Computed values

PET-OMAD-S (machine-learned potential) gives BaRh2AsP (I4mm) a lowest optical phonon frequency at Γ (imaginary shown as negative) of 80.43 1/cm. HISS predicts that Cd4TaNbN6 (C2) has a lowest optical phonon frequency at Γ (imaginary shown as negative) of 62.23 1/cm. DFT (r2SCAN) predicts that CoPt$_3$O$_6$ (Cmmm, #65) (at p = 2 GPa) (remark: not the ground state) has a lowest optical phonon frequency at Γ (imaginary shown as negative) of 110.2 1/cm. DFT (r2SCAN) gives ScInAl$_2$O$_6$ (P$\bar{3}$m1, #164) (at p = 8 GPa) a lowest optical phonon frequency at Γ (imaginary shown as negative) of 118.1 1/cm. DFT-PBEsol gives Ag$_2$SnPbBr$_6$ (Cm, #8) (ε$_{biax}$ = +2% in the (001) plane, all other strains zero) a lowest optical phonon frequency at Γ (imaginary shown as negative) of 17.51 1/cm, an average ε$_∞$ of 4.550 and a n$_∞$ (orientational average) of 2.133. DFT (LDA) predicts that PtRh$_3$ (Cmmm, #65) has a lowest optical phonon frequency at Γ (imaginary shown as negative) of 123.2 1/cm. DFT-PBEsol gives SrPtO$_3$ (P6$_3$mc, #186) (with the lattice vectors of SrNiO$_3$) a lowest optical phonon frequency at Γ (imaginary shown as negative) of -44.13 1/cm. optB88-vdW predicts that tungsten digermanide (I4/mmm, #139) has a lowest optical phonon frequency at Γ (imaginary shown as negative) of 153.5 1/cm. SevenNet-0 (machine-learned potential) gives DyIrSi3 (I4mm) a lowest optical phonon frequency at Γ (imaginary shown as negative) of 69.17 1/cm. DFT (r2SCAN) predicts that Pd$_2$In$_3$ (P$\bar{3}$m1, #164) has a lowest optical phonon frequency at Γ (imaginary shown as negative) of 90.37 1/cm. vdW-DF-cx gives Ta$_2$WCu (Fm$\bar{3}$m, #225) a lowest optical phonon frequency at Γ (imaginary shown as negative) of 136.2 1/cm. PET-OMAD-S (machine-learned potential) predicts that Ga$_3$AlP$_2$Sb$_2$ (R3m, #160) (+1.2% uniaxial strain parallel to [11$\bar{2}$0]) has a lowest optical phonon frequency at Γ (imaginary shown as negative) of 37.89 1/cm. DFT (r2SCAN) gives In$_2$AlGaSbAs$_3$ (Cm, #8) a lowest optical phonon frequency at Γ (imaginary shown as negative) of 63.25 1/cm. PET-OMat-S (machine-learned potential) gives CdHg$_2$ZnTe$_4$ (P$\bar{4}$m2, #115) ((110) plane strained biaxially by -1%) a lowest optical phonon frequency at Γ (imaginary shown as negative) of 23.60 1/cm. N12 predicts that K$_2$CaMgAs$_2$ (P$\bar{4}$m2, #115) has a lowest optical phonon frequency at Γ (imaginary shown as negative) of 86.32 1/cm. DFT-PBEsol gives NaInH$_4$ (Cmcm, #63) a lowest optical phonon frequency at Γ (imaginary shown as negative) of 20.73 1/cm, an average ε$_∞$ of 3.359 and a n$_∞$ (orientational average) of 1.833. hybrid DFT (HSE06) gives CV$_2$ (P$\bar{3}$m1, #164) (+2.4% [11$\bar{2}$0] uniaxial strain, lateral dimensions fixed) a lowest optical phonon frequency at Γ (imaginary shown as negative) of 170.8 1/cm. EAM (force field) gives Ni$_5$Ag (P4/mmm, #123) a lowest optical phonon frequency at Γ (imaginary shown as negative) of 70.93 1/cm. PET-OMat-S (machine-learned potential) predicts that La$_2$Ir$_2$Ni (Immm, #71) ((001) plane strained biaxially by +4.5%) has a lowest optical phonon frequency at Γ (imaginary shown as negative) of 61.23 1/cm. DFT-PBEsol predicts that Mg$_2$La$_2$Pd (I4/mmm, #139) ((001) plane strained biaxially by +3%) has a lowest optical phonon frequency at Γ (imaginary shown as negative) of 48.40 1/cm. PET-OMat-S (machine-learned potential) predicts that ScAgS$_2$ (P3m1, #156) has a lowest optical phonon frequency at Γ (imaginary shown as negative) of 45.53 1/cm. MACE-MPA-0 (machine-learned potential) predicts that strontium triarsenide (C2/m, #12) (with the lattice vectors of SrP$_3$) has a lowest optical phonon frequency at Γ (imaginary shown as negative) of 65.57 1/cm. DFT (r2SCAN) predicts that ordered MgS$_{0.5}$Se$_{0.5}$ (P$\bar{4}$m2, #115) ((100) plane strained biaxially by +1%) has a lowest optical phonon frequency at Γ (imaginary shown as negative) of 108.3 1/cm, a directionally averaged lattice thermal conductivity κ$_L$ at 300 K of 20.74 W/m-K, a κ$_{ph}$(300 K) perpendicular to the c axis of 22.27 W/m-K, a c-axis κ$_{lat}$ at 300 K of 17.68 W/m-K and a Tr(κ$_L$)/3 at 300 K with zero isotopic mass variance of 22.22 W/m-K. DFT-PBEsol predicts that MgZn2Se3 (Imm2) has a lowest optical phonon frequency at Γ (imaginary shown as negative) of 65.25 1/cm, an average ε$_∞$ of 6.373, a directionally averaged lattice thermal conductivity κ$_L$ at 300 K of 12.24 W/m-K, a Tr(κ$_L$)/3 at 300 K with zero isotopic mass variance of 12.68 W/m-K and a n$_∞$ (orientational average) of 2.525. In experiments on MgZn2Se3 (alloy, P63mc), the thermal conductivity is 2.287 W/(m K) (295 K, photopyroelectric calorimetry).